- AgHg2BS4 (space group Pmn21): BEEF-vdW ΔE_f -0.18 eV per atom
- Al4P2AsSb (space group R3m), at 4 GPa: PET-OMat-S (machine-learned potential) orientation-averaged phonon thermal conductivity at 300 K 15.53 W/(m·K), lattice thermal conductivity perpendicular to the c axis at 300 K 20.57 W/(m·K), mean κ_lat of the monoisotopic crystal at T = 300 K 15.58 W/(m·K)
- MgGa₂Se₂Te₂ (space group No. 1): r²SCAN+D4 volume 28.6 Å³/atom
- Sr₂Pd₃In (space group No. 166): r²SCAN density of states within about 0.2 eV of the Fermi energy 0.413 states/eV per atom
- Sn₂SiN₄ (space group No. 11): PBEsol (remark: doubtful) static k value 12.7
- SrNbNO₂ (space group No. 99), +3% shear strain between [100] and [001]: HSE06 computed lowest direct bandgap 3.359 eV [measured: unstrained SrNbNO2 (alloy, I4/mcm): band gap = 1.9 eV (optical absorption edge)]
- Sc2AlN3 (space group I4/mmm): HSE06 computed band gap 1.33 eV
- Ba₃SSe₂ (space group No. 164): r²SCAN CBM effective mass 0.43 mₑ
- LaPdAs (space group I41md): r²SCAN+rVV10 density of states within about 0.2 eV of the Fermi energy 0.381 states/eV per atom
- In₂SnS (space group No. 166): HSE03 computed band gap 0.00 eV
- VSnS2Se2 (space group P-3m1), on the lattice of NbSnS2Se2: LDA net magnetic moment μ 0.15 μB/atom
- Na₃Sr₃P₂Sb (space group No. 189): vdW-DF2 ΔE_f -0.98 eV per atom
- InB4NAs4 (space group R3m), +2.4% biaxial strain in the (10-10) plane: PBE0 computed band gap 1.29 eV
- 1T-NbTe2 (space group P-3m1): HSE06+D3(BJ) volume 23.9 Å³/atom [measured: NbTe2 (C2/m): volume = 26.20 Å³/atom (diffraction)]
- LuBiO₂I₂ (space group No. 99): LDA lowest zone-centre optic mode frequency (negative when imaginary) 52.65 cm^-1
- TaPt₂S₂Se₄ (space group No. 156): optB88-vdW density of states within about 0.2 eV of the Fermi energy 0.276 states/eV per atom
- Fr₂CuAgS₃O (space group No. 8): SCAN computed band gap 1.13 eV
- MgMoRh₂ (space group No. 123): PET-OMAD-S (machine-learned potential) K_0 169 GPa
- Mg₂OS (space group No. 59): PET-OMat-S (machine-learned potential) orientation-averaged phonon thermal conductivity at 300 K 7.361 W/(m·K), mean κ_lat of the monoisotopic crystal at T = 300 K 7.551 W/(m·K)
- rocksalt CaO (space group No. 225), -3% biaxial strain in the (111) plane: PET-OMAD-S (machine-learned potential) volume 13.0 Å³/atom [measured: unstrained CaO (Fm-3m): volume = 13.97 Å³/atom (293 K, diffraction)]
- LuTaO₄ (space group No. 63): r²SCAN+D3(BJ)-ATM (remark: without LO-TO splitting) maximum zone-center phonon frequency (no LO-TO splitting) 917 cm^-1
- RbPbI3 (space group I4/mcm), on the lattice of CsPbI3: r²SCAN computed lowest direct bandgap 1.934 eV
- FrRbAg₂Te₂ (space group No. 164), +2.25% shear strain between [11-20] and [1-100]: rev-vdW-DF2 E(ε) − E(0) 0.979 meV atom⁻¹, shear stress τ 0.387 GPa
- 1T-HfS2 (space group P-3m1), at 2 GPa: HSE06+D3 lattice parameter along the a axis 3.585 angstrom, lattice parameter c 5.727 angstrom, calculated density 6.322 g/cm3, avg. NN distance r_NN 2.520 angstrom, minimum distance from S to its nearest neighbors 2.520 angstrom, longest S bond length in the first coordination shell 2.520 angstrom [measured: HfS2 (hexagonal, P-3m1) at ambient pressure: a = 3.63, c = 5.86 Å, density = 6.03 g/cm³ (theoretical density)]